{"formula": "monoclinic GeSi2", "sg": "C2/m", "case": "under uniaxial strain of +3% in the [100] direction", "xc": "SevenNet-l3i5 (machine-learned potential)", "energy relative to the unstrained cell [meV/atom]": 6.298, "uniaxial stress, positive in tension [GPa]": 3.146}
{"formula": "triclinic Ag3VO4 (silver orthovanadate)", "sg": "P-1", "case": "+2% isotropic strain within the (001) plane", "xc": "HSE", "theoretical smallest direct gap [eV]": 2.472}
{"formula": "cubic K2AgRuF6", "sg": "Fm-3m", "xc": "DFT-LDA", "theoretical band gap [eV]": 0.0}
{"formula": "CuZr", "sg": "Pm-3m", "case": "-1.5% biaxial strain in the (111) plane", "xc": "DFT-LDA", "remark": "doubtful", "strain normal to the (111) plane [%]": 1.557}
{"formula": "rhombohedral lanthanum cobaltite", "xc": "AM05", "remark": "doubtful", "density of states within about 0.2 eV of the Fermi level [states/eV per atom]": 0.681}
{"formula": "Mg2GeO4", "sg": "P-3m1", "case": "-0.5% biaxial strain in the (0001) plane", "xc": "GGA-PBE", "energy relative to the unstrained cell [meV/atom]": 0.497, "mean in-plane stress, positive in tension [GPa]": -1.085}
{"formula": "hexagonal close-packed tungsten", "xc": "GGA-PBE", "volume [Å³ per atom]": 16, "experiment": "W (Im-3m): volume = 15.85 Å³/atom (diffraction)"}
{"formula": "rhombohedral RuCo2Ni2Si10", "sg": "R3m", "case": "at a pressure of 4.5 GPa", "xc": "PET-OMAD-S (machine-learned potential)", "volume [Å³ per atom]": 13}
{"formula": "trigonal CO2 (carbon dioxide)", "sg": "P3_121", "xc": "GGA-PBEsol", "static permittivity": 8, "experiment": "CO2 (Pa-3): static permittivity = 2.12 (polycrystal, 96% dense, time-domain reflectometry)"}
{"formula": "hexagonal CdIn2GeO6", "sg": "P-6m2", "xc": "r²SCAN", "density of states within about 0.2 eV of the Fermi level [states/eV per atom]": 0.073}
{"formula": "AgReO4", "sg": "I41/a", "xc": "HSE06@PBE", "theoretical smallest direct gap [eV]": 4.319}
{"formula": "monoclinic TaPtS4", "sg": "P2/m", "case": "at a pressure of 1.5 GPa", "xc": "LDA (VWN)", "density of states within about 0.2 eV of the Fermi level [states/eV per atom]": 0.538}